DFT results

r2SCAN gives Y2Cu2O5 [Pnma, orthorhombic] an average QTAIM charge of Y of 2.25 e, an average QTAIM charge of Cu of 1.04 e and an average QTAIM charge of O of -1.32 e.

HSE06 gives RbAuSb [Imma, orthorhombic] a theoretical band gap of 0.00 eV.

r2SCAN gives CaMg2Au2Al2 [R-3m, rhombohedral] an E_form of -0.55 eV/atom.

HSE06 gives FeWCl5 [C2/c] a theoretical band gap of 2.94 eV.

r2SCAN gives MgW2Ir3 [P4/mmm, tetragonal] a wavelength at the reflectance minimum of 660 nm and a reflectance at the local minimum of the reflection spectrum of 56 %.

r2SCAN predicts that Cr2Co21B6 [Fm-3m, cubic] has a Cr 3d partial density of states at the Fermi level per eV per Cr atom of 1.00, a Co 3d partial density of states at the Fermi level per eV per Co atom of 1.03 and a B 2p partial density of states at the Fermi level per eV per B atom of 0.19.

r2SCAN gives Zr2CrNi9 [P4/mmm, tetragonal] an ε_2 at 3 eV excluding the intraband (Drude) term of 24 and an ε_2 at 5 eV excluding the intraband (Drude) term of 7.3.

r²SCAN+rVV10 gives Sr3TaP3O [Pnma, orthorhombic] a bandgap pressure coefficient α_P of -20.2 meV/GPa, a theoretical dE_g/d ln V of 1.08 eV, a theoretical derivative of the smallest direct gap with respect to ln V of 1.18 eV and a bulk modulus of elasticity of 53.4 GPa.

r²SCAN+rVV10 gives Cu5SeS2 [I4/mmm, tetragonal] a σ_abs/V for a small spherical nanoparticle in water at λ = 400–700 nm of 8.5 μm²/μm³ and a σ_abs/V for a small spherical nanoparticle in water at λ = 700–1350 nm of 8.9 μm²/μm³.

r²SCAN+rVV10 gives Rb3NdAc2S6 [C2/m, monoclinic] an average Bader volume of Rb of 28.8 Å3, an average Bader volume of Nd of 19.7 Å3, an average Bader volume of Ac of 25.1 Å3 and an average Bader volume of S of 36.6 Å3.

r2SCAN gives NiPt [P2/m, monoclinic] a bulk modulus of 222 GPa.

r²SCAN+U+rVV10 predicts that Cs6Mn3Cl14 [P3] has a theoretical smallest valence-to-conduction band separation at the same k-point of 0.39 eV.

r²SCAN+rVV10 predicts that AuSn3P [P21/m, monoclinic] has an unscreened Drude ħω_p of 4.85 eV, a minimum Drude plasma frequency over polarization directions of 3.78 eV, an energy of the lowest plasmon mode of 14.48 eV, a plasmonic quality factor −ε_1/ε_2 at 633 nm of 0.23, a total solar absorptance of an opaque surface of 36 % and a T_lum (film thickness 10 nm) of 21 %.

r2SCAN predicts that Mg2Ag7Zn2 [Imm2, orthorhombic] has a real part of the dielectric function at 633 nm of -21 and an Im(ε) at 633 nm of 7.1.

r2SCAN predicts that CuZn6Ga [P4/mmm, tetragonal] has a cell volume per atom of 14.1 Å³/atom.

r²SCAN + SOC predicts that RbMg4Sb3 [P4/mmm, tetragonal] has a valence-band spin-splitting energy of 0.00 meV, a valence-band linear Rashba/Dresselhaus spin-splitting coefficient of 0.00 eV Å, a spin-orbit-induced spin splitting in the conduction band of 0.00 meV and a spin-splitting strength α in the conduction band of 0.00 eV Å.

r²SCAN+rVV10 shifted to the HSE06 gap predicts that Cs3RbW2S8 [P-3m1, trigonal] has an optical absorption edge at 1 μm⁻¹ (direct transitions only) of 3.18 eV, a theoretical absorption threshold measured from the band-gap energy of 0.14 eV, an optical absorption edge at 10 μm⁻¹ (direct transitions only) of 3.25 eV, a direct absorption coefficient at 589 nm of 0.00 per μm and a η_max of an ideal 0.5 μm thick solar cell (direct transitions only) of 3.0 %.

r2SCAN predicts that Ta4AlC2As [P-6m2] has a density of states at the Fermi level of 0.32 per eV per atom.

r2SCAN gives CsMgPO4 [Pnma, orthorhombic] an average electron effective mass of 0.47 mₑ.

r²SCAN+U gives VOF2 [P21/c, monoclinic] an E_form of -2.85 eV/atom.

r2SCAN predicts that Ag2Au3Zn2 [C2/m] has a σ_abs/V for a small spherical nanoparticle in water at λ = 400–700 nm of 26 μm²/μm³ and a σ_abs/V for a small spherical nanoparticle in water at λ = 700–1350 nm of 1.3 μm²/μm³.

r2SCAN predicts that SrPdGa2 [Cmcm, orthorhombic] has a C44 of 20.2 GPa, a C55 of 44.6 GPa and a C66 of 17.5 GPa.

r2SCAN gives Rb2CuRhF6 [Fm-3m] a n(Rb 4p) per atom summed over filled states of 6.0, a centroid of the occupied Rb 4p PDOS (E_VBM = 0) of -10.30 eV, a n(Cu 3d) per atom summed over filled states of 9.6, a centroid of the occupied Cu 3d PDOS (E_VBM = 0) of -0.64 eV, a n(Rh 4d) per atom summed over filled states of 7.3 and a centroid of the occupied Rh 4d PDOS (E_VBM = 0) of -2.41 eV.

r2SCAN gives CeCrGe3 [P63/mmc] a cell volume per atom of 19.2 Å³/atom. In the lab, it shows a volume of 18.74 Å³/atom (295 K, diffraction).

r2SCAN predicts that HfZr2NbZn8 [R3m, rhombohedral] has a d(log moment)/d(log volume) of 0.81 and a bulk modulus of elasticity of 124 GPa.

r2SCAN gives Mg5Au3In [P63/mcm, hexagonal] an average QTAIM charge of Mg of 1.56 e, an average QTAIM charge of Au of -2.56 e and an average QTAIM charge of In of -0.10 e.

r2SCAN predicts that AgVSe2 [Pbcm] has an energy above the convex hull of 85 meV atom⁻¹, an E_coh per atom of 3.74 eV/atom and a mass per unit volume of 6.21 g/cm^3.

r2SCAN predicts that LaHfNbN3 [P21/m, monoclinic] has a principal EFG component V_zz at the La site of -8.83 ×10²¹ V/m², an EFG asymmetry (La) of 0.67, a La quadrupolar coupling magnitude of 44.0 MHz, a highest pure quadrupole resonance frequency of lanthanum of 8.98 MHz, a principal EFG component V_zz at the Hf site of -11.3 ×10²¹ V/m² and an EFG asymmetry (Hf) of 0.25.

r²SCAN+rVV10 gives BaSrIrCu [R3m, rhombohedral] an ε_2 at 3 eV excluding the intraband (Drude) term of 9.3 and an ε_2 at 5 eV excluding the intraband (Drude) term of 3.3.

r²SCAN+rVV10 gives CH3KN2O [Pbca, orthorhombic] an average Bader volume of K of 20.0 Å3, an average Bader volume of C of 4.3 Å3, an average Bader volume of O of 15.2 Å3, an average Bader volume of N of 17.4 Å3 and an average Bader volume of H of 3.0 Å3.

r2SCAN gives Ag4Au3Ga2 [C2/m, monoclinic] an average QTAIM charge of Ag of 0.07 e, an average QTAIM charge of Au of -0.46 e and an average QTAIM charge of Ga of 0.54 e.

r²SCAN+U predicts that CuSn(SO4)2 [P-1, triclinic] has a magnitude of m_s(Cu) with SOC of 0.78 Bohr magnetons.